Formula & Space group & Functional & Result & observed \\
\hline
hexagonal NaCs2P & #194 & vdW-DF3-opt2 & enthalpy of formation -0.3 eV/atom & - \\
tetragonal LiClF & #139 & HSEsol & calculated smallest direct gap 3.026 eV & - \\
monoclinic AuAg7 & #12 & SevenNet-0 (machine-learned potential) & mean atomic volume 18 Å3/atom & - \\
vacancy-ordered double perovskite Rb2PdBr6 & Fm-3m & rev-vdW-DF2 & mean atomic volume 31 Å3/atom & volume 27.94 Å³/atom (diffraction) \\
monoclinic Co6Rh & #12 & r2SCAN meta-GGA & magnetic moment 1.7 Bohr magnetons per atom & - \\
trigonal Ga2MnMo3C2 & #156 & GGA-PBEsol & density of states N(E) averaged over approximately E_F ± 0.2 eV 0.493 states/eV per atom; electron spin polarization in an energy window around E_F -34.80 %; maximum local spin moment 1.703 μB & - \\
Cu2ZnSnS4 & I-4 & revM06 & calculated E_g 3.2 eV & - \\
tetragonal Fe2La2O3S2 & #139 & PET-OMat-S (machine-learned potential) & mean atomic volume 17 Å3/atom & - \\